Formula & Symmetry & System & Theory & Result & experimental value \\
\hline
CdF$_{2}$ & P4$_{2}$/mnm, tetragonal & - & GW (G0W0 from PBE) & computed min. direct gap 5.624 eV & CdF2 (Fm-3m): smallest direct gap 8.4 eV \\
rock-salt ScS & Fm-3m & +0.75% uniaxial strain along [110] & PBE & computed band gap 0.00 eV & unstrained ScS (Fm-3m): band gap 0 eV (a metal, no gap) \\